Calculated properties

Compound  Space group  System  Theory  Theoretical minimum direct band gap [eV]  observed
monoclinic CuInBr4  #12  -  HSEsol  1.780  -
GaAlO3  R-3  -  GW (G0W0 from PBE)  6.013  GaAlO3 (alloy, R-3c): band gap 6.45 eV (film, XPS energy-loss onset)
C  Ia-3  -2.4% biaxial strain in the (110) plane  PBE0@PBE  4.096  unstrained C (diamond, Fd-3m): smallest direct gap 7.3 eV (Γ25'v to Γ15c)
Pb3Ti2SnO9  P4mm  +0.75% biaxial strain in the (001) plane  HSE06  3.245  -
silicon phosphide  -  nanosheet  PBEsol+D3  1.824  -
B-Nb2O5  C2/c  -  BLYP  2.469  Nb2O5 (orthorhombic T-phase, Pbam): band gap 3.42 eV (powder, UV-vis spectroscopy)
Na2TaNbO6  R-3  -  HSE06  3.709  -
ordered GeSe0.5Te0.5  -  nanosheet, ε_biax = +3% in plane  rev-vdW-DF2  0.908  -
cubic BaTiO3  Pm-3m  +2% uniaxial strain along [111]  GW (G0W0 from PBE)  2.963  unstrained BaTiO3 (Pm-3m): band gap 3.41 eV (thermal gap from high-temperature equilibrium conductivity (above 600 C), conductivity minimum vs PO2)
Ba3Ti2SnO9  Cmmm  -  LDA  2.342  -
rhombohedral CaHgF2I2  #166  -  HSE06@PBE  4.012  -
tetragonal CuAuRe2O8  #82  -  r2SCAN+rVV10  0.885  -
trigonal barium magnesium niobate  #164  [0001] axis strained uniaxially by -3.6%  LDA  2.808  -
trigonal InGa3TeSe3  #156  -  PBE+D3(BJ)  0.383  -
rhombohedral ZrSSe  #160  -  r²SCAN  1.244  -
rock-salt SrO  Fm-3m  -  GLLB-SC  6.963  smallest direct gap 5.79 eV (NaCl structure, 2 K, at X)
rhombohedral ordered ZnSe0.5Te0.5  #160  (0001) plane strained biaxially by +2.4%  AM05  0.717  unstrained ZnSe0.5Te0.5 (alloy, F-43m): band gap 2.3 eV
Cs2LiSbBr6  P4/mmm  -  PBE  0.151  -
tetragonal YAlN2  #123  -  PBEsol0  2.212  -
boehmite (HAlO2)  #36  (010)-plane biaxial strain: +1.6%, cell clamped out of plane  PBE+D3(BJ)  5.303  -
Si2N2O  Cmc21  +2.4% biaxial strain in the (010) plane  PBE0@PBE  6.807  -
wurtzite GaP  P63mc  +1% biaxial strain in the (0001) plane  PBE+D2  1.241  GaP (P63mc): band gap 2.19 eV (nanostructure, film, 10 K, photoluminescence excitation)
tetragonal ordered Hf0.5Zr0.5O2  #115  (001) plane strained biaxially by +2.4%  HSE06@PBE  5.894  -
Mg3S2Se  P-3m1  -  GLLB-SC  5.202  -